## Al₆C₆CaMg₂ [P-31m, No. 162]
DFT (PBEsol) results
enthalpy of formation: -0.1 eV atom⁻¹

## BiLaO₆Ra₂ [R-3, No. 148]
SOGGA results
enthalpy of formation: -2.4 eV atom⁻¹

## PbS₂Sr [R-3m, No. 166]
PET-OMat-S (machine-learned potential) results
enthalpy of formation: -1.3 eV atom⁻¹

## CaNb₂O₆ [C2/m, No. 12]
HSE06 hybrid DFT results
enthalpy of formation: -3.0 eV atom⁻¹
measured: CaNb2O6 (Pbcn): formation enthalpy -2664 kJ/mol, or -3.068 eV/atom (powder, 298.15 K)

## Pb₄Si₃Sn₅ [P3m1, No. 156]
DFT-LDA results
enthalpy of formation: 0.3 eV atom⁻¹

## F₆NiPb₂ [P-3, No. 147]
r2SCAN+rVV10 results
enthalpy of formation: -2.5 eV atom⁻¹

## GeSc₂Se₄ [R-3m, No. 166]
r2SCAN+D3(BJ) results
enthalpy of formation: -0.8 eV atom⁻¹

## AlAs₄B₃Ga₂N₂ [Cm, No. 8]
HSE06 hybrid DFT results
enthalpy of formation: -0.2 eV atom⁻¹

## Ru2W3CN4 [P3m1]
WC results
remark: doubtful: it includes the strain energy of another functional's geometry
enthalpy of formation: 0.0 eV atom⁻¹

## AlCu₂GaO₄ [P-6m2, No. 187]
vdW-DF-cx results
enthalpy of formation: -1.8 eV atom⁻¹

## Mg₂SeTe [P3m1, No. 156]
DFT (PBEsol) results
enthalpy of formation: -1.0 eV atom⁻¹

## ScAsO4 [I41/a]
HSE06 hybrid DFT results
enthalpy of formation: -2.4 eV atom⁻¹